PbLu (Cmcm, #63)
functional: r²SCAN+SOC
average DOS within approximately ±0.2 eV of the Fermi level: 0.480 states/eV per atom
average electron speed at the Fermi level: 5.313 10⁵ m/s

trigonal selenium (P3<sub>1</sub>21, #152), under biaxial strain of -1% in the (0001) plane
functional: rev-vdW-DF2
V/N: 25.0 Å3/atom
observed: unstrained Se (P3121): volume = 27.26 Å³/atom (diffraction)